Simulation summary

In2BaO4 in P21/c, no. 14 was studied in BLYP, where its volume per atom equals 16 Å³/atom. Measurements on In2BaO4 (P21/c) find a volume of 14.68 Å³/atom (diffraction).
Within PBE+D3, NiYSi3 in Cmmm, no. 65 is found to have a heat of formation of -0.8 eV/atom.
Within DFT (r2SCAN), CsCl-type AgMg is found to have a volume per atom of 18 Å³/atom. Experiment gives it a volume of 16.85 Å³/atom (diffraction).
Within BEEF-vdW, chalcopyrite CuGaSe2 in I-42d is found to have an elastic constant C33 of 76.2 GPa, an elastic constant C44 of 36.4 GPa and an elastic constant C66 of 36.6 GPa.
Within optB86b-vdW, orpiment (As2S3) is found to have a heat of formation of -0.2 eV/atom. When it is measured, the formation enthalpy is -85.8 kJ/mol (α, orpiment, 298.15 K).
Within MS2, β-MgMoO4 in C2/m is found to have an a-axis lattice constant of 10.277 Å, a cell length b of 9.270 Å, a lattice constant c of 7.034 Å and an interaxial angle β of 107.06 deg.
cubic double perovskite WMgBa2O6 was studied in DFT (PBE) (remark: the highest of several), where its wavenumber of the LO mode at the zone centre equals 674 cm⁻¹.
Ni2B in I4/mcm, no. 140 was studied in MACE-MPA-0 (a learned potential that was trained on PBE), at its own relaxed structure and not DFT's, where its volume per atom equals 9 Å³/atom. When it is measured, the volume is 8.82 Å³/atom (diffraction).
Within optB88-vdW, rocksalt LiI is found to have an a-axis lattice constant of 5.985 Å. When it is measured, a = 6 Å (rock salt, X-ray diffraction).
Mn2SiO4 in Pnma was studied in AM05 (remark: in its own antiferromagnetic order), where its magnetic moment per atom equals 0.0 μ_B/atom.
Within rVV10, Al2SiO4(OH)2 in Pnma is found to have a G (polycrystalline average) of 101 GPa, an isotropic modulus of elasticity E of 247 GPa, an isotropic Poisson's ratio of 0.227, an elastic constant C11 of 324 GPa, an elastic constant C12 of 78.7 GPa and an elastic constant C13 of 113 GPa.
Ruddlesden-Popper Sr2TiO4 in I4/mmm was studied in RPBE, where its heat of formation equals -2.9 eV/atom. In the lab, Sr2TiO4 (I4/mmm) shows a formation enthalpy of -2287.4 kJ/mol (298 K).